Compound	Space group	Case	Theory	Atomic volume [Å³/atom]	lab value
scandium tin carbide Sc6Sn2C	Fm-3m, no. 225	-	LDA	19.2	-
Co2NiAl3 intermetallic	C2/m, no. 12	-3% biaxial strain in the (001) plane	BEEF-vdW	11.9	-
Cu2 S3 Se1 Sn1 Zn1	Cm, no. 8	-	r2SCAN	20.6	-
tellurium dioxide	C2, no. 5	at 4.5 GPa	r2SCAN	13.9	TeO2 (P41212) at ambient pressure: volume 14.66 Å³/atom (diffraction)
C2 Hf4 P1 Sb1	P-6m2, no. 187	-	r2SCAN	16.2	-
beryllium zinc telluride BeZn3Te4	P-43m, no. 215	-0.75% biaxial strain in the (111) plane	PBEsol+D3(BJ)	25.1	-
hafnium aluminum nitride Hf2AlN	C2/m, no. 12	-	r2SCAN+SOC	15.7	-
Ga6AlBi7	R3m	-	LDA	30.6	-
Br4 Cs2 I2 Te1	I4/mmm, no. 139	-	HSE06	42.4	-
marcasite osmium dinitride	-	-	SevenNet-l3i5 (machine-learned potential)	9.3	-
Ga2SeS	P3m1	+0.5% uniaxial strain along [1-100]	r2SCAN+D3(BJ)	23.1	-
potassium indium oxide KInO2	R3m, no. 160	-	MACE-MPA-0 (machine-learned potential)	15.2	-
Pb3 S2 Se4 Sn3	P-3m1, no. 164	+0.75% uniaxial strain along [1-100]	r2SCAN	27.5	-
HfCdZn	P4/nmm	-	r2SCAN	19.0	-
PtPd2In3 intermetallic	P4/mmm, no. 123	-	HSEsol+SOC	17.0	-
Mg3GeO	Imma	-	LDA	14.8	-